cadmium gallate [R3m] by r²SCAN+D3(BJ) → volume 11.3 Å³ per atom
Zr₆SiAs₂ [P6̄2m] by r²SCAN → volume 19.8 Å³ per atom
Fe₂RuB₃ [R32] by HSE → volume 8.6 Å³ per atom
GaAl₄As₂Sb₃ [I4̄m2] by r²SCAN+D4 → volume 26.5 Å³ per atom
NaNCO [R3m] by DFT-LDA → volume 12.9 Å³ per atom [experiment: volume = 13.93 Å³/atom (diffraction)]
TiTa3B4 [Pmm2] by vdW-DF3-opt2 → volume 11.0 Å³ per atom
C₅H₅NO [P4₁2₁2], pressure: 6 GPa by r²SCAN+D3(BJ) → volume 7.3 Å³ per atom [experiment: C5H5NO (P41212) at ambient pressure: volume = 9.12 Å³/atom (295 K, diffraction)]
Zr₃CrAl₂C₂ [P3m1] by HSE (remark: doubtful) → volume 16.1 Å³ per atom
Ca₂FePbO₆ [I4/m] by r²SCAN (remark: not the ground state; doubtful) → volume 12.3 Å³ per atom
Mn₂Fe₃GaS₈ [R3̄m] by HSE (remark: doubtful) → volume 17.6 Å³ per atom
ZrSn₂S₆ [R3̄] by r²SCAN+D3(BJ) → volume 23.2 Å³ per atom
Ti₈Al₄CN₃ [P3̄m1], under uniaxial strain of -3% in the [11̄00] direction by GGA-PBEsol → volume 12.8 Å³ per atom
Mn₅ZnGa₄ [P4/mmm], (001)-plane biaxial strain: +1.6% by GGA-PBEsol → volume 12.9 Å³ per atom
GeSiCSn [I212121], -1% uniaxial strain along [010] by PET-MAD-S 1.6 (machine-learned potential) → volume 17.8 Å³ per atom
AgCuHgPbS₄ [I4̄] by r²SCAN → volume 23.8 Å³ per atom
Mo₂ZnO₄ [Fd3̄m], under uniaxial strain of -0.75% in the [110] direction by GGA-PBEsol → volume 10.9 Å³ per atom
selenium dioxide [Pmc2₁], pressure: 4 GPa by r²SCAN+D3(BJ) → volume 12.6 Å³ per atom [experiment: SeO2 (P42/mbc) at ambient pressure: volume = 14.58 Å³/atom (139 K, diffraction)]
NiCu₃Al₈ [C222], pressure: 12 GPa by EAM (force field) → volume 13.8 Å³ per atom
Y₅CoPd₄ [P4/mmm] by PET-OMat-S (machine-learned potential) → volume 21.2 Å³ per atom
AlBN2 [R3m] by GGA-PBEsol → volume 8.2 Å³ per atom
RuCo₂GeSi₂ [Amm2], under uniaxial strain of +1% in the [001] direction by SevenNet-0 (machine-learned potential) → volume 12.0 Å³ per atom
β-beryllium oxide, (001)-plane biaxial strain: -1% by Tersoff (force field) → volume 7.8 Å³ per atom [experiment: unstrained BeO (P42/mnm): volume = 6.97 Å³/atom (diffraction)]
Ru₄NiCu₃Al₈ [Amm2], (010)-plane biaxial strain: +1% by PET-OMat-S (machine-learned potential) → volume 13.4 Å³ per atom
Pd₂Ge [P6₃/mmc] by AM05 → volume 14.5 Å³ per atom
Ba₂IrS₆ [Fm3̄m] by MACE-MPA-0 (machine-learned potential) → volume 23.6 Å³ per atom
Ta3MoC4 [Pm-3m] by MS2 → volume 10.8 Å³ per atom
pyrite-type ruthenium disulfide by r²SCAN+D3(BJ) → volume 14.7 Å³ per atom [experiment: volume = 14.72 Å³/atom (diffraction)]
BaSe₂O [P4̄2₁m] by r²SCAN → volume 26.3 Å³ per atom
Ag₂CoGeSe₄ [Pmn2₁] by GGA-PBEsol (remark: not the ground state) → volume 23.3 Å³ per atom
TiNiCu₂ [P2₁/m], (001)-plane biaxial strain: +0.5% by GGA-PBEsol → volume 12.3 Å³ per atom
Cu₄ZnCdSn₂S₈ [C2] by HSE → volume 20.9 Å³ per atom
Rb₂SrSn₂S₄ [C2/m], (001)-plane biaxial strain: -1% by r²SCAN → volume 30.1 Å³ per atom